First-principles data

Si7C (Cm) | vdW-DF3-opt2 | V/N 17.5 Å³/atom
Al2InGa4N7 (R3m, no. 160) | PET-MAD-S 1.6 (machine-learned potential) | V/N 9.5 Å³/atom
AlNiRuNb (I-4m2, no. 119), at p = 6 GPa | DFT (LDA) | V/N 13.1 Å³/atom
Sc6N3S2O (C2/m, no. 12) | MACE-MPA-0 (machine-learned potential) | V/N 13.2 Å³/atom
zirconium dioxide (ZrO2) (P4_2/nmc, no. 137) | PET-MAD-S 1.6 (machine-learned potential) | V/N 11.3 Å³/atom [observed: volume = 11.16 Å³/atom (diffraction)]
BaCdPt2Al (I-4m2) | hybrid DFT (HSE06) | V/N 22.6 Å³/atom
AlOsMoLi (F-43m, no. 216), (001) in-plane biaxial strain of +1.2% | PET-OMat-S (machine-learned potential) | V/N 14.1 Å³/atom
HfCd2O4 (C2/m, no. 12), (001) in-plane biaxial strain of +1.5% | hybrid DFT (HSE06) | V/N 14.5 Å³/atom
K4SeTe (P4/mmm, no. 123) | DFT-PBEsol | V/N 40.5 Å³/atom
NiCuO2 (C2/m, no. 12) | SevenNet-l3i5 (machine-learned potential) | V/N 10.0 Å³/atom
TiPt4Al3 (P4/mmm) | DFT-PBEsol | V/N 14.7 Å³/atom
MgCaTe2 (R-3m, no. 166), (0001) in-plane biaxial strain of -1.2% | DFT-PBEsol | V/N 28.0 Å³/atom
silicon ditelluride (SiTe2) (Ibam, no. 72) | r²SCAN+rVV10 | V/N 34.7 Å³/atom
quicklime (CaO) | AM05 | V/N 13.7 Å³/atom [observed: volume = 13.95 Å³/atom (298 K, diffraction)]
Pt2HfSi2 (I4/mmm, no. 139) | MACE-MPA-0 (machine-learned potential) | V/N 15.6 Å³/atom
Nb2AlScO8 (P2, no. 3) | DFT-PBEsol | V/N 10.8 Å³/atom
AlZn2KO4 (I-42m, no. 121) | hybrid DFT (HSE06) | V/N 12.6 Å³/atom
In2Al2PAsSb2 (Fmm2, no. 42), -1% [100] uniaxial strain | PET-OMat-S (machine-learned potential) | V/N 28.7 Å³/atom
Hg5Mg3S6Se2 (P3m1, no. 156) | PET-OMat-S (machine-learned potential) | V/N 26.4 Å³/atom
Al2Zn2MgBa (P-3m1, no. 164) | MACE-MPA-0 (machine-learned potential) | V/N 23.2 Å³/atom
wurtzite-stannite copper zinc silicon sulfide, +1.5% [001] uniaxial strain | DFT-PBEsol | V/N 17.7 Å³/atom [observed: unstrained Cu2ZnSiS4 (Pmn21): volume = 18.26 Å³/atom (296 K, diffraction)]
InSnRbBr4Cl2 (C2, no. 5) | PET-MAD-S 1.6 (machine-learned potential) | V/N 37.3 Å³/atom
Mg2PtAg (P4/mmm) | DFT (r2SCAN) | V/N 16.7 Å³/atom
Al4CdP4Se (R3m, no. 160) | MACE-MPA-0 (machine-learned potential) | V/N 22.1 Å³/atom
lithium niobate-type magnesium metatitanate, (10-10) in-plane biaxial strain of +1% | optPBE-vdW | V/N 10.6 Å³/atom [observed: unstrained MgTiO3 (R-3): volume = 10.25 Å³/atom (diffraction)]
GaNi2IrB (P4/mmm, no. 123) | HSEsol | V/N 11.4 Å³/atom
Cu2SrSiS4 (I-42m, no. 121), (001) in-plane biaxial strain of +3.6% | DFT (r2SCAN) | V/N 20.0 Å³/atom
AlZnZr2 (I4/mmm, no. 139) | PET-MAD-S 1.6 (machine-learned potential) | V/N 18.7 Å³/atom
CdK2GeO4 (I-4, no. 82) | r²SCAN+D3(BJ) | V/N 16.2 Å³/atom
YLiCl4 (C2/m, no. 12), -1% [010] uniaxial strain | r²SCAN+D3(BJ)-ATM | V/N 25.0 Å³/atom
Al2InB2N5 (Imm2, no. 44), +1.5% [001] uniaxial strain | DFT-PBEsol | V/N 9.2 Å³/atom
Ti2MnIn (Cmmm) | DFT-PBEsol (remark: doubtful: it relaxed to a cell whose proportions differ from the given one's by over 8%) | V/N 15.6 Å³/atom